Simulation summary

tetragonal CuGeSeTe (#123) was studied in r²SCAN, where its formation energy equals -0.02 eV per atom.
Within PBEsol, rhombohedral AlLaO3 (biaxially strained by -1% in the (0001) plane) is found to have a calculated minimum vertical band gap of 3.910 eV. When unstrained AlLaO3 (R-3c) is measured, the band gap is 5.6 eV (single crystal, optical measurement).